Q: What does PBEsol give for Co (space group Fm-3m)?
A: The volume is 10.4 Å³ per atom.
Experimentally, Co (Fm-3m) has a volume of 11.13 Å³/atom (diffraction).

Q: What does PBEsol give for CoPt₃ (space group P4/mmm, #123)?
A: The volume is 14.0 Å³ per atom.
When CoPt3 (Pm-3m) is measured, the volume is 14.06 Å³/atom (diffraction).

Task: estimate the GFN1-xTB (tight binding) result for In₂Ga₃P₅ (space group Imm2, #44).
Answer: volume 23.7 Å³ per atom

Q: What does PBEsol give for Sc₂MnCo₂Al (space group C2/m, #12)?
A: The volume is 14.2 Å³ per atom.

Q: What does r2SCAN give for Zr₄Pd₄In₂BiSb (space group I4̄, #82)?
A: The volume is 21.8 Å³ per atom.

Task: estimate the PET-OMAD-S (machine-learned potential) result for Zr₂Ta₄Mo₂SiGe₃ (space group C2, #5).
Answer: volume 16.6 Å³ per atom

Q: What does PET-OMat-S (machine-learned potential) give for TaNbW₆ (space group Pmmm, #47)?
A: The volume is 16.6 Å³ per atom.

Q: What does N12 give for Cs₂LaRuO₆ (space group I4/mmm, #139)?
A: The volume is 15.9 Å³ per atom.

Task: estimate the PET-OMat-S (machine-learned potential) result for CoPtNi₃Cu₂Al₇ (space group Amm2, #38).
Answer: volume 12.7 Å³ per atom

Task: estimate the PET-OMAD-S (machine-learned potential) result for TiZn₃ (space group P6₃/mmc, #194).
Answer: volume 14.1 Å³ per atom
Experiment gives TiZn3 (Pm-3m) a volume of 15.20 Å³/atom (diffraction).

Task: estimate the PET-OMAD-S+D3(BJ) (machine-learned potential) result for Sb₄S₂SeTe₃ (space group Cm, #8).
Answer: volume 26.2 Å³ per atom

Task: estimate the PET-OMAD-S (machine-learned potential) result for TaTiMoPt (space group I4/mmm, #139).
Answer: volume 15.9 Å³ per atom